DFT results

Task: estimate the PBEsol+DMFT result for tetragonal TiIr (-1.6% uniaxial strain parallel to [110]).
Answer: maximum long-time d-shell magnetic moment in the paramagnetic phase 0.151 μ_B, largest instantaneous d-shell magnetic moment 1.573 μ_B and m*/m_band 1.128

Task: estimate the SCAN+rVV10 result for HgN6 (space group P21/c) (+1.5% biaxial strain in the (100) plane).
Answer: theoretical minimum vertical band gap 2.654 eV

Q: What does r2SCAN meta-GGA give for Mo4Ru5Al (space group P4/mmm)?
A: The volume is 14.4 Å3/atom.

Q: What does HSE06 hybrid DFT give for YIn2AlN4 (space group I4/mmm)?
A: The theoretical VBM–CBM gap is 1.22 eV.

As measured, Nb3SnS6 (P6322) has a = 5.778, c = 14.394 Å (single crystal, single-crystal X-ray diffraction). As measured, Nb3SnS6 (hexagonal, Sn-intercalated NbS2) has a density of 4.707 g/cm³ (calculated from X-ray cell).
Q: What does r2SCAN meta-GGA give for Nb3SnS6 (space group P6322)?
A: The lattice parameter along the a axis is 5.826 Å, the length of lattice vector c is 14.47 Å, the mass density is 4.605 g/cc and the mean nearest-neighbor separation is 2.513 Å.

Q: What does optB88-vdW give for Nb2Ni2In (space group P4/mbm)?
A: The D(E) averaged from about 0.2 eV below to about 0.2 eV above EF is 0.881 states/eV per atom.

Task: estimate the DFT-LDA result for ZrTiVN4 (space group Cmc21) (remark: doubtful: it includes the strain energy of another functional's geometry).
Answer: E_form -1.69 eV atom⁻¹

Q: What does HSE06 hybrid DFT give for Co5Al4Ge (space group P4/mmm) (remark: doubtful)?
A: The E_form is -0.40 eV atom⁻¹.

Q: What does DFT (PBEsol) give for NbRu3O8 (space group C2/m) (at 5 GPa)?
A: The D(E) averaged from about 0.4 eV below to about 0.4 eV above EF is 0.694 states/eV per atom.

Q: What does PET-OMAD-S+D3(BJ) (machine-learned potential) give for SiN2 (space group Pa-3) (biaxial ε∥ = +2.4%, (001) plane)?
A: The strain energy per atom is 20.21 meV atom⁻¹ and the average of the two in-plane principal stresses (tension taken as positive) is 17.49 GPa.

Q: What does PET-OMAD-S (machine-learned potential) give for ordered Cd0.4Hg0.6S0.6Se0.4 (space group Imm2)?
A: The min. optical phonon freq. at Γ (imag. as negative) is 20.67 1/cm.

Q: What does DFT-LDA give for LiVSe2 (space group R3m)?
A: The volume is 15.9 Å3/atom.

In the lab, unstrained SrTiO3 (cubic perovskite, Pm-3m) shows a highest zone-centre phonon of 544 cm⁻¹ (single crystal, 300 K, infrared ellipsometry).
Task: estimate the DFT (PBEsol) result for cubic SrTiO3 (space group Pm-3m) (+2.4% biaxial strain in the (111) plane) (remark: without LO-TO splitting).
Answer: highest-frequency Γ mode without LO–TO splitting 511 1/cm

Task: estimate the SevenNet-l3i5+D3(BJ) (machine-learned potential) result for Dy2Si2O7 (space group C2/m).
Answer: isotropic shear modulus μ (Hill approximation) 57.68 GPa, polycrystalline Young's modulus (Hill) 152.7 GPa, ν (Hill average) 0.323, polycrystalline P-wave velocity 6.242 km/s, shear sound speed (polycrystalline) 3.189 km/s and Debye temperature from elastic constants 450.9 K

Task: estimate the r2SCAN+D3(BJ) result for Sr2CaZr3O9 (space group Pm).
Answer: theoretical minimum vertical band gap 4.413 eV

Task: estimate the r2SCAN meta-GGA result for ordered CuIn0.5Al0.5O2 (space group P2/m).
Answer: min. O–1NN distance 1.842 Å and longest center-to-vertex distance in the O coordination polyhedron 2.185 Å